DFT results

At the r²SCAN level, Co2Al (P-3m1) shows a ΔE_f of -0.32 eV per atom. According to the Bethe-Salpeter equation (on r2SCAN's bands), PbBi2Nb2O9 (#139) has a S_1 exciton binding energy (BSE) of 0.169 eV, a singlet–triplet energy gap ΔE_ST of 1.9 meV and an E(first non-dark singlet) − E(S_1) of 169 meV. At the r²SCAN level, Ba(ClO4)2 (#70) shows a bulk modulus of 40 GPa. At the r2SCAN+rVV10 level, K3SbS4 (#36) shows a rigidity modulus of 5 GPa and a Young's modulus E of 15 GPa. According to r2SCAN+DMFT at 600 K with no U on the anions, paramagnetic, from the conductivity under 0.5 eV, Ti4CuO2 (#63) has a DMFT plasma frequency from the optical conductivity below 0.5 eV of 3.70 eV. According to r2SCAN+rVV10, a (011) slab of BaAg2SiS4 (#23) has a specific surface energy of 0.63 J m-2. According to r²SCAN, a (102) slab of La4Cu3Sb8 (#121) has a specific surface energy of 0.76 J m-2. At the r²SCAN level, Hf4CN (#164) shows a net transport spin polarization along the majority-spin direction of 16 %, a lowest plasma frequency ω_p along any direction of 3.06 eV, a plasma frequency maximized over polarization directions of 3.91 eV, a ρλ product of 13.8 10⁻¹⁶ Ω m², a best-axis resistivity scaling figure of merit ρ_0 × λ of 11.8 10⁻¹⁶ Ω m² and a (ρλ)_max (worst axis) of 21.0 10⁻¹⁶ Ω m². According to strained cells' stresses (r2SCAN), MgHfN2 (#141) has a longitudinal modulus C_L as entered in AMSET of 416 GPa. At the r²SCAN level, rock-salt ScS (Fm-3m) (spin-orbit: if heavy) shows an Allen-Dynes logarithmic average frequency ω_ln (r2SCAN, any SOC correction included) of 16.0 meV, a London magnetic penetration depth of the defect-free crystal (r2SCAN plus any SOC correction) of 40 nm, a r2SCAN superconducting coherence length in the clean limit, including any spin-orbit correction of 62 nm, a spread of the SC gap Δ(k) over the FS (r2SCAN, incl. any SOC correction) of 54 %, an electron–phonon coupling constant times mean square phonon energy (r2SCAN, including any spin–orbit correction) of 327 meV² and a μ₀H_c(0 K) of 99 mT. At the r²SCAN level, Sc3AsTe3 (I4132) (temperature: 300) (remark: without scattering by electrons) shows a LTC in the direction of easiest heat flow at 300 K from the phonon Boltzmann equation at the r2SCAN level of 3.74 W m⁻¹ K⁻¹, an isotopically pure average lattice thermal conductivity at 300 K (r2SCAN, BTE) of 3.78 W m⁻¹ K⁻¹, a r2SCAN-BTE κ_l ∥ a at 300 K of 3.74 W m⁻¹ K⁻¹, a r2SCAN lattice thermal conductivity κ_L in the b direction at 300 K from the phonon Boltzmann equation of 3.74 W m⁻¹ K⁻¹ and a κ_L,c(300 K) from DFT (r2SCAN) + phonon BTE of 3.74 W m⁻¹ K⁻¹. According to r²SCAN, TiAl3-type NbGa3 has a volume of 15.7 Å3/atom. When it is measured, the volume is 15.65 Å³/atom (293 K, diffraction).